- Sr₂Ge₃Se₈ (#12): DFT (PBEsol) volume per atom 26 Å³ per atom
- Hg₂Cd₅S₄Se₃ (#160): PET-OMAD-S (machine-learned potential) E_f -0.5 eV atom⁻¹
- CaLaIrZn (Amm2), -1.5% uniaxial strain along [001]: DFT (PBEsol) density of states N(E) averaged over approximately E_F ± 0.2 eV 0.680 states/eV per atom, average band velocity magnitude at E_F 3.569 10⁵ m/s, ΔE vs. the undeformed cell 0.946 meV per atom, tension-positive uniaxial stress -0.977 GPa
- NiAs-type TiSe: BEEF-vdW volume per atom 17 Å³ per atom [experiment: volume = 17.06 Å³/atom (diffraction)]
- Ti2ReS3Se3 (Cm): r2SCAN+SOC (remark: doubtful: it includes the strain energy of another functional's geometry) E_f -1.0 eV atom⁻¹
- V₃HfCN₃ (#123): PBEsol+SOC magnetic moment per atom 0.0 μ_B/atom
- K2TaAlO6 (Fm-3m), -1.5% uniaxial strain along [001]: SOGGA density of states N(E) averaged over approximately E_F ± 0.2 eV 0.591 states/eV per atom, ΔE vs. the undeformed cell 2.433 meV per atom, tension-positive uniaxial stress -4.293 GPa
- FeGa₃ (#136): r2SCAN meta-GGA computed band gap 0.6 eV
- FeAl₅ (#189), spins alternating (0001) planes: DFT-LDA density of states N(E) averaged over approximately E_F ± 0.4 eV 0.493 states/eV per atom, highest spin moment of any atom 0.000 Bohr magnetons
- 9R-BaSiO₃, +1.5% biaxial strain in the (0001) plane, other dimensions held: HSE06 hybrid DFT (remark: doubtful: two programs disagree under PBEsol) ΔE vs. the undeformed cell 5.433 meV per atom
- BaSr₃S₄ (#123): r2SCAN meta-GGA (remark: without LO-TO splitting) highest phonon wavenumber at q = 0 (without LO–TO splitting) 256 cm^-1
- Ti₂Hf₂O₇ (#12): PBEsol+DMFT maximum dynamically screened moment of a d shell in the paramagnetic state 0.970 Bohr magnetons, largest unscreened (instantaneous) d-shell local moment 1.312 Bohr magnetons
- Ni₃GeTe₂ (#194): rev-vdW-DF2 E_f -0.3 eV atom⁻¹
- Ag₂TiCl₆ (#148): GW (G0W0@r2SCAN) computed min. direct gap 3.196 eV
- PdGa₂F₈ (#12): PBEsol+DMFT (remark: doubtful: the differences between the cells may be largely numerical noise or rounding) computed band gap 2.9 eV
- orpiment (As₂S₃), +2% biaxial strain in the (010) plane: r2SCAN+D3(BJ) unit-cell parameter a 4.366 Å, unit-cell parameter b 9.517 Å, c-axis length 12.42 Å, volumetric mass density 3.373 g cm⁻³, mean nearest-neighbour distance 2.272 Å, shortest S–neighbor distance in the first coordination shell 2.255 Å [experiment: As2S3 (monoclinic layered orpiment, P21/c): a = 4.22, b = 9.57, c = 11.46 Å (powder XRD, on the paper's own axes); unstrained As2S3 (orpiment, P21/c): density = 3.48 g/cm³ (specific gravity)]
- Sn₄Si₃ (#160), +2% biaxial strain in the (0001) plane: PET-OMat-S (machine-learned potential) ΔE vs. the undeformed cell 6.851 meV per atom, ⟨σ_∥⟩ (tension positive) 1.869 GPa
- PdSiS2Te (C2/m): r2SCAN+rVV10 E_f -0.5 eV atom⁻¹
- LiZrCoSi (#129): r2SCAN meta-GGA volume per atom 14 Å³ per atom
- LaCN2Cl (P21/m), -2.4% biaxial strain in the (001) plane: revTPSS electron band mass 1.45 m_e
- Hf₂InN (#166), -1% uniaxial strain along [11-20]: r2SCAN meta-GGA volume per atom 17 Å³ per atom
- perovskite SrFeO₃, +2% biaxial strain in the (001) plane: rSCAN magnetic moment per atom 0.8 μ_B/atom [experiment: unstrained SrFeO3 (Pm-3m): saturation moment per atom = 0.7 μB (in a saturating field, 4 K, pulsed-field magnetization along [111])]
- Ir₃CuAl₄ (#139), I4/mmm order with 50% unlike pairs: HSEsol density of states N(E) averaged over approximately E_F ± 0.4 eV 0.198 states/eV per atom
- Ag₂InBS₄ (#82): WC electron band mass 0.16 m_e